Calculated properties

Formula; Symmetry; Case; measured; Theory; Remark; Result
PtNi3; R-3m; (11-20) slab, 5.2-Å-thick slab; -; hybrid DFT (HSE06); -; "DOS within ~0.2 eV of EF 0.328 states/eV per atom; spin polarization ratio near the Fermi energy -13.02 %; largest single-site spin moment (m_max) 1.181 μB"
CaZnSbH; P3m1; neutral zinc on the calcium site, 36-atom host supercell, chemical potentials taken from the elemental phases; -; hybrid DFT (HSE06); doubtful: it includes the strain energy of another functional's geometry; defect formation enthalpy ΔHf 3.44 eV
HfPdIn; P31m; Hg substituting for In, 1 in 9; -; DFT (r2SCAN); -; DOS within ~0.4 eV of EF 0.438 states/eV per atom
Mg2Ir2Si; P4/mbm; -; -; DFT (PBEsol); -; enthalpy of formation -0.52 eV/atom
Ba2CuO3; Immm; arsenic at the oxygen position (next to 2 Cu), substituted fraction x = 1/15; -; hybrid DFT (HSE06); doubtful: the cells may differ in a second way, such as a distortion that only some of them made, so their differences needn't come from the stated change; DOS within ~0.4 eV of EF 0.026 states/eV per atom
Na2AcYS4; P2/m; P substituting for S (next to 2 Ac, 3 Na and 1 Y), 1 in 16; -; DFT (r2SCAN); -; "theoretical maximum bandgap in the neighbourhood of the Fermi energy 1.566 eV; theoretical HOMO-LUMO gap 0.384 eV"
Cr3Si-type Ti3Pt; -; -; volume 15.91 Å³/atom (diffraction); vdW-DF-cx; -; V/N 15.6 Å^3/atom
Sc3Ir2Ga4; -; (001)-oriented film, ~14 Å thick, indexed on the ordered crystal's axes, outermost Ga replaced by Zn; -; DFT (PBEsol); -; DOS within ~0.2 eV of EF 0.660 states/eV per atom
ordered chalcopyrite ZnSnP2; -; tungsten at the tin position, substituted fraction x = 1/8; undoped ZnSnP2 (chalcopyrite, I-42d): band gap 1.45 eV; r2SCANh; -; "theoretical maximum bandgap in the neighbourhood of the Fermi energy 1.044 eV; theoretical HOMO-LUMO gap 1.044 eV; total spin magnetic moment of the cell 2 μB; largest single-site spin moment (m_max) 1.089 μB"
Ag4InBi; F-43m; cadmium at the indium position, substituted fraction x = 1/4; -; PET-OMat-S (machine-learned potential); -; energy of substitution 0.05 eV
SrCuFeCoF8; Cmm2; -; -; TM; -; "DOS within ~0.4 eV of EF 0.354 states/eV per atom; spin polarization ratio near the Fermi energy -89.62 %; largest single-site spin moment (m_max) 3.958 μB"
Nb2Mo3; R-3m; neutral Mo vacancy (next to 2 Mo and 6 Nb), 35-atom cell, Nb-rich; -; DFT (r2SCAN); -; defect formation enthalpy ΔHf 3.22 eV